Computed values

We ran DFT (PBEsol) on orthorhombic Y3GaSe2 (space group #71) (remark: doubtful: it relaxed to a cell whose proportions differ from the given one's by over 8%) and found that its mean atomic volume is 24 A^3/atom.
When hexagonal Hf4SnC3 (space group #194) is calculated with DFT (PBEsol), the mean atomic volume is 15 A^3/atom.
We ran r2SCAN meta-GGA on tetragonal CsBe4As3 (space group #123) and found that its mean atomic volume is 19 A^3/atom.
When Rb2SrCaAsP (space group Pm) (+3% uniaxial strain along [100]) is calculated with SevenNet-0+D3(BJ) (machine-learned potential), the mean atomic volume is 35 A^3/atom.
We ran vdW-DF on A15 Mo3Ge (space group #223) and found that its mean atomic volume is 16 A^3/atom.
We ran MACE-MPA-0 (machine-learned potential) on Ga3Al2PSb4 (space group R3m) (-3.6% uniaxial strain along [11-20]) and found that its mean atomic volume is 28 A^3/atom.
When trigonal Zr3NbAl2C2 (space group #156) is calculated with r2SCAN meta-GGA, the mean atomic volume is 17 A^3/atom.
When K2Ti4O9 (space group C2/m) (+2.4% uniaxial strain along [010]) is calculated with DFT (PBEsol), the mean atomic volume is 13 A^3/atom.
We ran MACE-MPA-0 (machine-learned potential) on tetragonal TaMo8 (space group #139) (under an applied pressure of 1.5 GPa) and found that its mean atomic volume is 16 A^3/atom.
We ran MACE-MPA-0 (machine-learned potential) on Eu2Zn7Al (space group P-4m2) and found that its mean atomic volume is 20 A^3/atom.
When orthorhombic PbCu3InS4 (space group #40) is calculated with DFT (PBEsol), the mean atomic volume is 20 A^3/atom.
We ran r2SCAN meta-GGA on monoclinic SrCd2Sn2 (space group #11) and found that its mean atomic volume is 28 A^3/atom.
We ran HSE06+D3 on NbS3-I (space group P-1) and found that its mean atomic volume is 19 A^3/atom.
In experiments on C6H2B2Cl2O4 (P-1) at ambient pressure, the volume is 13.04 Å³/atom (100 K, diffraction). We ran r²SCAN+D4 on triclinic C6H2B2Cl2O4 (space group #2) (under an applied pressure of 1 GPa) and found that its mean atomic volume is 12 A^3/atom.
We ran MACE-MPA-0 (machine-learned potential) on hexagonal Ru7Rh (space group #187) and found that its mean atomic volume is 14 A^3/atom.
In experiments on Ba2TiO4 (P21/c), the volume is 17.61 Å³/atom (diffraction). When Ba2TiO4 (space group I4/mmm) is calculated with HSE06 hybrid DFT, the mean atomic volume is 15 A^3/atom.